First-principles data

orthorhombic Ba1 O6 Pb1 Ti2 [Amm2, No. 38], at 6 gigapascals; PBEsol; calculated band gap: 2.0 eV
CuCrO2 [C2/m]; HSE03; calculated band gap: 2.9 eV [lab value: CuCrO2 (R-3m): band gap 3.2 eV]
trigonal O4 Ti1 Zr1 [P$\bar{3}$m1, No. 164]; PBE+D3(BJ); calculated band gap: 2.3 eV [lab value: O4 Ti1 Zr1 (alloy, Pbcn): band gap 3.65 eV (diffuse reflectance at room temperature)]
orthorhombic Al1 As1 Bi1 Ga1 [I2$_1$2$_1$2$_1$, No. 24], in the unit cell of GaAlAsSb; r2SCAN; calculated band gap: 0.6 eV